First-principles data

Ti₂Cd [I4/mmm]; PBE; volume: 18.5 Å3/atom; vs measured: volume = 18.36 Å³/atom (diffraction)
Sr₂HfTiO₆ [I4/m], +1% biaxial strain in the (110) plane; PBEsol; volume: 12.8 Å3/atom